Simulation summary

NbAl5 [P6322] by PET-OMAD-S (machine-learned potential) => lowest optical-branch frequency at the BZ center (negative for an imaginary mode) 150.8 1/cm
Hf3TiSSe7, sheet, +1% biaxial strain in its plane by GGA-PBEsol => E_vac − E_VBM 5.52 eV
cubic tungstic oxide by GGA-PBEsol => K_0 247 GPa; vs observed: WO3 (P21/c): bulk modulus = 27 GPa
Mo2Se3Te [Pmn21] by TPSS => calculated bandgap 0.69 eV; vs observed: Mo2Se3Te (alloy, P63/mmc): optical gap = 1.42 eV (1 layer, photoluminescence peak)
HTiS2 [Cmcm] by GGA-PBEsol => DOS within ~0.2 eV of E_F 0.385 states/eV per atom
Co2ZnSn [P4/mmm], alternating spin-up and spin-down (001) planes by GGA-PBEsol => unit-cell parameter a 3.027 Å, lattice parameter c 5.674 Å, volumetric mass density 9.645 g cm⁻³, ⟨d_NN⟩ 2.552 Å
Ga2CS [P3m1] by GGA-PBEsol => m_h* (harmonic average over directions) 0.343 m_0, G_VRH 56.30 GPa, Hill Young's modulus E_H 139.8 GPa, elastic stiffness coefficient c11 218.9 GPa, elastic stiffness coefficient c12 63.17 GPa, elastic stiffness coefficient c13 29.38 GPa
omega-phase titanium, +0.8% equibiaxial strain in (11-20) by EAM (force field) (remark: without LO-TO splitting) => highest-frequency Γ mode without LO–TO splitting 287 1/cm